Calculated properties

| Formula | Symmetry | Case | Theory | Remark | Formation enthalpy [eV/atom] | observed |
|---|---|---|---|---|---|---|
| MnPt2Cd | P4/mmm, #123 | - | HSE06 | - | -0.66 | - |
| Lu2AsO2 | I4/mmm, #139 | - | r2SCAN | - | -2.90 | - |
| AuSnBi | R-3m, #166 | - | r²SCAN+rVV10 | doubtful: it includes the strain energy of another functional's geometry | -0.02 | - |
| CoAg | R-3m, #166 | spins ferromagnetic | rSCAN | doubtful: it includes the strain energy of another functional's geometry | 0.42 | - |
| GeSe2 | Pa-3 | - | vdW-DF3-opt1 | - | -0.10 | GeSe2 (P21/c): formation enthalpy = -102 kJ/mol (by combustion calorimetry in fluorine) |
| Zr2HgAl | Amm2, #38 | - | PBEsol | - | -0.34 | - |
| Zr2Nb4TaMoGe4 | I4mm, #107 | - | HSE06 | - | -0.52 | - |
| NaBiHf2O6 | C2/m, #12 | - | r2SCAN | - | -2.69 | - |
| CsMg2Cd2As3 | P-4m2, #115 | - | PBEsol | - | -0.46 | - |
| Tl3ClBr2 | P-3m1, #164 | - | SCAN | - | -1.04 | - |
| Pt7Ir | Fm-3m | - | r2SCAN | - | 0.04 | - |
| BaAgSi6 | P4/mmm, #123 | - | LDA | doubtful: it includes the strain energy of another functional's geometry | 0.01 | - |
| U2Fe3Sn | P6_3/mmc, #194 | - | LDA | doubtful: it includes the strain energy of another functional's geometry | -0.07 | - |
| TiW3CN3 | P3m1, #156 | - | MACE-MPA-0 (machine-learned potential) | - | -0.41 | - |
| V2Ni3 | I4/mmm, #139 | - | r2SCAN | - | -0.15 | - |
| Mg2YAsO6 | R3, #146 | - | r2SCAN | - | -2.68 | - |
| ordered Sn0.5Ge0.5Pb2 | P3m1, #156 | - | LDA | - | 0.22 | - |
| AgSc2AlO5 | P3m1, #156 | - | RPA@r²SCAN | - | -2.78 | - |
| U3Si2C2 | I4/mmm, #139 | - | SevenNet-l3i5 (machine-learned potential) | - | -0.28 | - |
| SiH3Cl | Cmc2_1, #36 | - | rVV10 | - | -0.38 | - |
| Cs2RbCoO6 | Fm-3m, #225 | - | PBEsol | - | -0.76 | - |
| CsGeSbI6 | P-31m | - | PBEsol | - | -0.75 | - |
| SrIn4As2 | C2/m, #12 | - | HSE06 | doubtful: it includes the strain energy of another functional's geometry | -0.31 | - |
| RbNaZnS2 | C2/c, #15 | - | HSE06 | - | -1.12 | - |
| TiFeCoSi | P4_222, #93 | - | SevenNet-0 (machine-learned potential) | - | -0.58 | - |
| Ti6PdPt | Pm-3, #200 | - | revTPSS | - | -0.49 | - |
| HfIrSn | Pnma, #62 | - | BLYP | doubtful: it includes the strain energy of another functional's geometry | -0.34 | - |
| Pb3CdTe4 | P-43m, #215 | - | r2SCAN | - | -0.31 | - |
| LaBi2O4Cl | P4/mmm, #123 | - | HSE06 | - | -2.01 | - |
| Nb2RuAl3 | P6_3/mmc, #194 | - | HSE06 | - | -0.57 | - |
| TiMo7 | P4/mmm, #123 | - | MACE-MPA-0 (machine-learned potential) | - | -0.09 | - |
| Ca2LaIn9 | I4/mmm, #139 | - | SevenNet-l3i5 (machine-learned potential) | - | -0.40 | - |